Compound, Space group, System, Method, Remark, Atomic volume [Å³ per atom], experiment
HfZr4C2O3, R-3m, -, DFT-PBE, -, 12.6, -
trigonal ErAl2Ge2, P-3m1, -, PET-OMat-S (machine-learned potential), -, 20.8, -
IrPt2PdSi4, Pm, -1% biaxial strain in the (001) plane, SevenNet-0 (machine-learned potential), -, 15.0, -
Ga2Al2PSb3, Pm, +2.25% biaxial strain in the (001) plane, DFT-PBEsol, -, 27.4, -
hexagonal ZnBC, P-6m2, -, DFT-PBE, doubtful, 10.0, -
monoclinic Te2As2S, C2/m, (100) in-plane biaxial strain of -1.2%, PBE+D3(BJ), -, 24.2, -
willemite-II Si3N4, I-43d, -, BLYP, -, 10.1, "Si3N4 (P63/m): volume = 10.40 Å³/atom (295 K, diffraction)"
hexagonal Co6TiSiGe5, P6mm, +1.5% uniaxial deformation along [0001], DFT-PBEsol, -, 12.4, -